Simulation summary

* Mn3Ge (0001) surface (P6_3/mmc, #194), 8.2 Å film: MACE-MPA-0 (machine-learned potential) γ_surf 1.62 J m-2
* In3AlSb4 (P3m1), neutral Al interstitial, 32-atom cell: PBE+D3(BJ) theoretical energy gap between occupied and unoccupied states 0.000 eV
* SnCuO2 (P4mm), Sb substituting for Cu, 1 in 8: MACE-MPA-0 (machine-learned potential) (remark: doubtful: it includes the strain energy of another functional's geometry) ΔE_sub -1.87 eV
* ordered YGa0.5Al0.5N2 (010) surface (Cm, #8), 7.0 Å film: PBEsol average distance from each atom to its closest neighbor 1.950 Å, height difference between the highest and lowest nuclei in the film 5.655 Å, shortest interatomic contact 1.813 Å
* NiO8ICl (R3, #146), nanosheet, 1 layer: PBE0 (remark: doubtful) ionisation energy 10.46 eV
* Zn2SrSb2 (P-3m1, #164), neutral point defect V(Sb), 30-atom cell: PBEsol mean radial displacement of the defect's first coordination shell (positive outward) -0.384 Å, max. displacement of host atoms 1.075 Å
* fcc copper: EAM (force field) volume 11.8 Å3/atom [experimental value: volume 11.81 Å³/atom (diffraction)]
* PtHfSSe3 (Cm, #8), nanosheet, 1 layer: PBE+D3(BJ) average distance from each atom to its closest neighbor 2.519 Å, separation of the outermost nuclei along the surface normal 3.304 Å, lattice constant a 3.674 Å, b-axis length 6.058 Å
* GeSb2Se2Te2 (R3m, #160), neutral point defect V(Te) (3-fold site), 28-atom cell, from the pure elements: r2SCAN+rVV10 (remark: doubtful: it includes the strain energy of another functional's geometry) formation enthalpy 2.19 eV
* Ni2Fe2B3 (C2/c, #15): LDA spin polarization around the Fermi energy -36.48 %, largest local magnetic moment (spin contribution) 1.490 μB
* Ga3AsN2 (010) surface (Cmc2_1, #36), 8.9 Å film: WC (remark: doubtful: it includes the strain energy of another functional's geometry) γ_surf 1.16 J m-2
* moganite (silicon(IV) oxide), (001)-oriented surface, 10.3 Å film: MACE-MPA-0 (machine-learned potential) γ_surf 1.95 J m-2 [experimental value: SiO2 (amorphous): mean surface energy 0.259 J/m² (296 K, surface enthalpy, dried precipitated silica gel, heat of solution calorimetry)]
* Co3Ni4Sn4 (P3m1), Fe substituting for Ni (next to 4 Co, 1 Ni and 6 Sn), 6.25% Fe: r2SCAN density of states within about 0.4 eV of the Fermi energy 0.634 states/eV per atom, spin polarization around the Fermi energy -37.99 %, net μ_spin per cell 18.83 μB, largest local magnetic moment (spin contribution) 2.999 μB
* RuCoSi2 (P4/mmm), (110) surface, 8.2 Å film: LDA (remark: doubtful: it includes the strain energy of another functional's geometry) γ_surf 1.56 J m-2
* Janus PtSSe (P3m1, #156), nanosheet, 1 layer: PBE+D3(BJ) (remark: doubtful) E_vac − E_CBM 4.06 eV
* SnCdS3 (R-3, #148): PBE elastic stiffness c13 34.22 GPa, elastic stiffness c33 79.97 GPa, elastic stiffness c44 4.70 GPa, Poisson's ratio (Voigt–Reuss–Hill average) 0.411, polycrystalline longitudinal elastic wave velocity vl 3.978 km s⁻¹, vt (polycrystal) 1.543 km s⁻¹